Simulation summary

BaSnO3 (barium stannate) (space group Pm-3m) (external pressure of 12 GPa) was studied in rigid-ion Morse (force field), where its G_VRH equals 111.1 GPa, its aggregate Young's modulus Y (VRH) equals 283.2 GPa, its c11 equals 363.2 GPa, its c12 equals 132.3 GPa, its c44 equals 108.3 GPa and its Poisson's ratio (Voigt–Reuss–Hill average) equals 0.275. In the lab, BaSnO3 (Pm-3m) at ambient pressure shows a Young's modulus of 244 GPa (powder, ultrasonic pulse-echo) and a Poisson's ratio of 0.221 (polycrystal, 95% dense, ultrasonic pulse-echo). In the lab, BaSnO3 (cubic, Pm-3m) at ambient pressure shows a shear modulus of 99.9 GPa (ceramic, 298 K, about 95% dense). Nb3 Ru4 Sn1 (space group R-3m) was studied in LDA (remark: doubtful: it includes the strain energy of another functional's geometry), where its ΔH_f equals -0.2 eV/atom. hydrogen bromide phase III (space group Cmc2_1) (-1.2% (001) biaxial strain) was studied in GW (G0W0 from PBE), where its calculated VBM–CBM gap equals 7.1 eV. CTe2 (carbon ditelluride) (space group Cmce) was studied in HSE06+D3, where its calculated VBM–CBM gap equals 1.5 eV. Within TM, Cu1 Ge2 La2 Pd1 (space group P-6m2) (remark: doubtful: the average over energy may be far from the value at the Fermi level itself, and can even change the other way) is found to have a mean density of states in a window of roughly ±0.2 eV centred on E_F of 0.654 states/eV per atom. Within r2SCAN-L, Au2 U1 (space group Cmmm) (+3% (001) biaxial strain, out-of-plane dimension fixed) (remark: doubtful: the cells may be in different spin or electronic states, so their differences needn't come from the stated change) is found to have a mean density of states in a window of roughly ±0.4 eV centred on E_F of 1.290 states/eV per atom and a largest local spin magnetic moment μ_spin of 2.914 μ_B. Experiment gives unstrained Au2 U1 (P6/mmm) an ordered moment of 1 μB (for U, 2 K, magnetometry and neutron diffraction). Within PET-OMat-S (machine-learned potential), Hg5Be2Te7 (space group R-3m) is found to have a lowest optical-branch frequency at the BZ center (negative for an imaginary mode) of -135.0 cm-1. Within rev-vdW-DF2, CBr4 (space group Fdd2) is found to have a conduction-band effective mass of 1.47 m_e. Within HSE06, C5 Ti2 W1 Zr2 (space group R-3m) (25% unlike-species pairs, R-3m ordering) is found to have a calculated VBM–CBM gap of 0.0 eV. PbSi5 (space group Fmm2) was studied in MACE-MPA-0 (machine-learned potential), where its K_0 equals 54 GPa. Within PBEsol, Co2 Cu1 Pt2 (space group Imm2) is found to have a ΔH_f of 0.0 eV/atom. Na2 S2 Sn1 Te1 (space group Imm2) was studied in MGGAC (remark: doubtful), where its directional harmonic mean hole mass ⟨1/m_h*⟩⁻¹ equals 1.012 m_e. Within rev-vdW-DF2, CuCN (copper(I) cyanide) (space group P6mm) is found to have a ΔH_f of 0.3 eV/atom. Experiment gives CuCN (phase not stated) a formation enthalpy of 95 kJ/mol (298 K). Within LDA, CPb3 (space group Pmmn) is found to have a mean density of states in a window of roughly ±0.2 eV centred on E_F of 0.448 states/eV per atom. Within PET-OMat-S+D3(BJ) (machine-learned potential), Al1 As4 B1 Ga6 N4 (space group P1) is found to have a ΔH_f of -0.2 eV/atom. Within HSE06, As1 Ga4 In3 P6 (space group R3m) is found to have a calculated VBM–CBM gap of 1.5 eV. Co1 Te4 Ti2 (space group C2/m) was studied in PET-OMat-S (machine-learned potential), where its K_0 equals 54 GPa. Mg2 Pb3 S5 (space group I4/mmm) was studied in PBEsol, where its conduction-band effective mass equals 0.19 m_e. C1 Ge1 Si4 Sn2 (space group P1) (33% unlike-species pairs, Cm ordering) was studied in r2SCAN, where its mean density of states in a window of roughly ±0.4 eV centred on E_F equals 0.210 states/eV per atom and its energy relative to the Cm ordering with 100% unlike pairs equals 13.87 meV/atom. Within HSE06, Hf1 In1 Rh1 Ru1 (space group P-43m) (-1.5% (111) biaxial strain) is found to have a calculated VBM–CBM gap of 0.0 eV. Within r2SCAN-L, Ge1 Se4 Sn3 (space group P2/c) is found to have a ΔH_f of -0.3 eV/atom. Within r2SCAN+D3(BJ), Hf1 S5 Te1 Zr2 (space group P1) (44% unlike-species pairs, P1 ordering) is found to have an energy relative to the P1 ordering with 67% unlike pairs of -0.019 meV/atom. Mo1 Sn1 V2 (space group Ama2) (-1.5% (010) biaxial strain) was studied in r2SCAN, where its volume per atom equals 15 Å^3/atom. Al2 Ge1 O6 Zn1 (space group P-3m1) was studied in HSE12s, where its calculated minimum direct band gap equals 0.921 eV. HgInPS (space group R3m) was studied in r2SCAN, where its crystallographic density D_x equals 6.068 g cm⁻³, its mean nearest-neighbour (NN) spacing equals 2.491 Å, its a-axis lattice constant equals 4.176 Å, its length of lattice vector c equals 20.57 Å and its average S-site bond length (4 nearest neighbors) equals 2.608 Å. Within HSE06, MgBeSi2As4 (space group I-4) (-3% biaxial strain in the (001) plane) is found to have an a-axis lattice constant of 5.398 Å, a length of lattice vector c of 11.17 Å, a crystallographic density D_x of 3.971 g cm⁻³, a mean nearest-neighbour (NN) spacing of 2.314 Å, a shortest Mg–X distance (X in the first shell) of 2.510 Å and a distance from Mg to its farthest first-shell neighbor of 2.510 Å. Within BLYP, Br6 Sn1 Zn1 (space group R-3) is found to have a Θ_D (elastic) of 154.1 K. Within PBEsol, Mo2 Te4 V1 (space group P-1) is found to have a crystallographic density D_x of 8.355 g cm⁻³, a mean nearest-neighbour (NN) spacing of 2.677 Å, an a-axis lattice constant of 6.900 Å, a unit cell dimension b of 7.345 Å, a length of lattice vector c of 7.492 Å and an average Mo-site bond length (6 nearest neighbors) of 2.757 Å. Within r2SCAN, Ag4 Sb1 Sn1 (space group P4mm) is found to have a lowest optical-branch frequency at the BZ center (negative for an imaginary mode) of 45.49 cm-1. Within r2SCAN, Cd1 Cs1 Fe1 H6 Rb1 (space group P3m1) (lattice parameters set to CsRbMgFeH6 values) (remark: doubtful) is found to have a directional harmonic mean hole mass ⟨1/m_h*⟩⁻¹ of 6.515 m_e. Bi2 Lu3 P1 (space group P-3m1) (-0.75% (0001) biaxial strain) was studied in revTPSS, where its mean density of states in a window of roughly ±0.2 eV centred on E_F equals 0.232 states/eV per atom. Within r2SCAN, Au4 In4 Ni3 Pd1 Pt4 (space group I4mm) is found to have a calculated VBM–CBM gap of 0.0 eV.